Experimentally, ZnSnN2 (Pna21) has a work function of 4.04 eV (film, (001) face, UPS). With DFT (LDA), we obtain for a (112̄0)-oriented surface of ZnSnN₂ (zinc tin nitride) in P6̄m2 (3.6 Å film) a workfunction of 4.74 eV.